Compound & Symmetry & Case & Functional & Remark & Result & experiment \\
\hline
monoclinic Ta$_4$WMo$_3$N$_8$ & C2/m & +0.75% (010) biaxial strain & DFT-LDA & - & electronic density of states near the Fermi level (within about 0.4 eV) 0.407 states/eV per atom & - \\
hexagonal Ti$_5$Ge$_3$ & P6$_3$/mcm & - & DFT (PBE) & - & electronic density of states near the Fermi level (within about 0.4 eV) 0.722 states/eV per atom & - \\
monoclinic AuAg$_2$Cu$_2$In$_7$ & P2 & at 6 GPa & LAK & - & electronic density of states near the Fermi level (within about 0.4 eV) 0.329 states/eV per atom & - \\
monoclinic FeZnO$_2$ & C2/m & - & DFT (PBE) & not the ground state; doubtful & electronic density of states near the Fermi level (within about 0.4 eV) 0.539 states/eV per atom & - \\
Mn5Si3-type pentamolybdenum trisilicide & - & - & RPBE & doubtful: the average over energy may be far from the value at the Fermi level itself, and can even change the other way & electronic density of states near the Fermi level (within about 0.4 eV) 0.829 states/eV per atom & - \\
VNbO4 & Pmmm & +1% biaxial strain in the (001) plane & DFT (PBE) & - & electronic density of states near the Fermi level (within about 0.4 eV) 0.530 states/eV per atom; spin polarization near the Fermi level 69.39 %; maximum atom-resolved spin moment 1.581 μ_B; strain energy per atom 2.959 meV per atom; average of the two in-plane principal stresses (tension taken as positive) 4.556 GPa & - \\
Be2Mn & P63/mmc & - & TPSS & - & electronic density of states near the Fermi level (within about 0.4 eV) 0.650 states/eV per atom & - \\
rhombohedral CdMnSSe & R3m & -2% (0001) biaxial strain & DFT (PBEsol) & - & electronic density of states near the Fermi level (within about 0.4 eV) 0.246 states/eV per atom; maximum atom-resolved spin moment 4.061 μ_B; strain energy per atom 5.516 meV per atom; average of the two in-plane principal stresses (tension taken as positive) -2.119 GPa & - \\
hexagonal Rh$_5$B$_4$ & P6$_3$/mmc & at 5 GPa & DFT (PBEsol) & doubtful & electronic density of states near the Fermi level (within about 0.4 eV) 0.317 states/eV per atom & - \\
tetragonal Hf$_2$MnCo & P4/mmm & P4/mmm atomic arrangement with 33% mixed pairs & DFT (PBEsol) & - & electronic density of states near the Fermi level (within about 0.4 eV) 0.685 states/eV per atom & - \\
tetragonal HgBa$_2$Ca$_2$Zn$_3$O$_8$ & P4/mmm & uniaxial strain ∥ [100]: +0.8% & DFT (PBE) & - & electronic density of states near the Fermi level (within about 0.4 eV) 0.126 states/eV per atom & - \\
orthorhombic WReS$_2$Te$_2$ & Pmn2$_1$ & - & r²SCAN+D3(BJ) & - & electronic density of states near the Fermi level (within about 0.4 eV) 0.266 states/eV per atom & - \\
orthorhombic Na$_4$Fe$_3$ZnAs$_4$ & Pmm2 & - & WC & - & electronic density of states near the Fermi level (within about 0.4 eV) 0.643 states/eV per atom; spin polarization near the Fermi level -29.90 %; maximum atom-resolved spin moment 2.432 μ_B & - \\
hexagonal TaVN$_2$ & P$\bar{6}$ & - & r²SCAN+rVV10 & - & electronic density of states near the Fermi level (within about 0.4 eV) 0.225 states/eV per atom & - \\
cubic Ta$_4$Co$_7$Ge$_6$ & Im$\bar{3}$m & - & DFT-LDA & - & electronic density of states near the Fermi level (within about 0.4 eV) 0.869 states/eV per atom; spin polarization near the Fermi level 11.70 %; maximum atom-resolved spin moment 0.435 μ_B & - \\
AgAlSb4O12 & P2/m & +4.5% shear strain between [100] and [010] & PW91 & - & electronic density of states near the Fermi level (within about 0.4 eV) 0.065 states/eV per atom & - \\
KCoF3 & P4/mmm & at 6 GPa & DFT (PBEsol) & - & electronic density of states near the Fermi level (within about 0.4 eV) 0.670 states/eV per atom; maximum atom-resolved spin moment 2.570 μ_B & KCoF3 (P4/mmm) at ambient pressure: ordered moment 3.33 μB (powder, for Co, neutron diffraction) \\
NbW2MoSe8 & Pmm2 & -1.5% biaxial strain in the (010) plane & GFN1-xTB (tight binding) & doubtful: the average over energy may be far from the value at the Fermi level itself, and can even change the other way & electronic density of states near the Fermi level (within about 0.4 eV) 0.311 states/eV per atom & - \\
monoclinic ReMo$_3$S$_4$Te$_4$ & Pm, #6 & under 2 GPa & rev-vdW-DF2 & - & electronic density of states near the Fermi level (within about 0.4 eV) 0.360 states/eV per atom & - \\
trigonal HfTaNbC$_3$ & P3m1 & - & DFT (PBEsol) & - & electronic density of states near the Fermi level (within about 0.4 eV) 0.289 states/eV per atom & - \\
Sr3NbTi2O9 & P4/mmm & - & DFT (PBE) & doubtful & electronic density of states near the Fermi level (within about 0.4 eV) 0.184 states/eV per atom & - \\
KRu4O8 & I4/m & +0.5% uniaxial strain along [001] & DFT (PBEsol) & - & electronic density of states near the Fermi level (within about 0.4 eV) 0.692 states/eV per atom & - \\
tetragonal Ta$_2$Mo$_2$GeSi$_7$ & P4mm & - & DFT (PBEsol) & - & electronic density of states near the Fermi level (within about 0.4 eV) 0.243 states/eV per atom & - \\
monoclinic ZrTi$_3$Mo$_4$Si$_8$ & C2 & uniaxial strain ∥ [100]: -2.25% & r2SCAN meta-GGA & - & electronic density of states near the Fermi level (within about 0.4 eV) 0.545 states/eV per atom & - \\